Formula & Space group & System & Functional & Result & experiment \\
\hline
double perovskite Ba2ZnOsO6 & - & - & rev-vdW-DF2 & average volume per atom 13.4 A^3/atom & - \\
ScPt3 & Pm-3m & lattice fixed to that of YPt3 & GGA-PBEsol & average nearest-neighbor distance 2.872 Å; ⟨dNN⟩ (Sc site, 12-fold coordination) 2.872 Å & - \\
LuSBr & - & sheet & LDA & average nearest-neighbor distance 2.639 Å; thickness excluding van der Waals radii 5.950 Å; length of lattice vector a 3.839 Å; lattice parameter b 5.168 Å; ⟨dNN⟩ (Lu site, 6-fold coordination) 2.648 Å & - \\
zirconium titanate & Cmmm & (001) biaxial strain, ε∥ = +2%, ε⊥ = 0 & GW (G₀W₀@PBEsol) & calculated minimum direct band gap 3.601 eV & unstrained ZrTiO4 (alloy, Pbcn): band gap = 3.65 eV (diffuse reflectance at room temperature) \\